Simulation summary

1. orthorhombic MgSiN2 (Pna2_1, orthorhombic), +2% [100] uniaxial strain: SevenNet-0 (machine-learned potential) atomic volume 11 Å^3/atom
2. hexagonal Sr3PBi (P-6m2, hexagonal): HSE06@PBE calculated E_g 0.5 eV
3. monoclinic Ag3V2CrO6 (C2/m, monoclinic): r²SCAN largest single-site spin moment (m_max) 2.870 Bohr magnetons
4. TaWSe4, two-dimensional (2D) nanosheet, uniaxially strained by +4.8% along a shortest lattice vector: PBE in-plane transverse strain -1.300 %
5. tetragonal ZnIn2Te4 (I-4, tetragonal), under biaxial strain of -1% in the (001) plane: LDA (001) out-of-plane strain 1.006 %
6. LiBiF6 (R-3): PBEsol G_VRH 15.58 GPa, Hill-averaged Young's modulus 35.29 GPa, elastic modulus C11 30.61 GPa, elastic modulus C12 -1.96 GPa, elastic modulus C13 13.39 GPa
7. rhombohedral Li2CdZnP2 (R3m, rhombohedral), under biaxial strain of +1% in the (0001) plane: PBEsol atomic volume 17 Å^3/atom
8. wurtzite ZnS (P6_3mc, hexagonal): PBE atomic volume 20 Å^3/atom [measured: volume = 19.81 Å³/atom (diffraction)]
9. tetragonal SrSnO3 (I4/mcm, tetragonal): PBEsol total energy with respect to the Pm-3m structure -40.12 meV atom⁻¹
10. orthorhombic Mg3CdN2I2 (Cmm2, orthorhombic), +0.8% [010] uniaxial strain: PET-OMat-S (machine-learned potential) strain energy 0.445 meV atom⁻¹, applied uniaxial stress (σ > 0 for tension) 0.783 GPa
11. cubic NiLiF3 (Pm-3m, cubic): PBEsol (remark: doubtful) G_VRH 25.78 GPa, Hill-averaged Young's modulus 71.08 GPa, elastic modulus C11 171.4 GPa, elastic modulus C12 60.94 GPa, elastic modulus C44 14.60 GPa, Poisson's ratio (Hill) 0.379
12. zinc-blende GaSb (F-43m), on the lattice of AlSb: TASK calculated smallest direct gap 0.659 eV [measured: unstrained GaSb (zincblende, F-43m): band gap = 0.73 eV (300 K)]